Computed values

When Ti3Co3Si2Ge in P-6 is calculated with revPBE, the net moment is 0.1 μB/atom.
When NiFe in P4mm is calculated with PBE, the net moment is 1.6 μB/atom. When Fe0.5Ni0.5 (alloy, Fm-3m) is measured, the saturation moment per atom is 1.65 μB (magnetisation).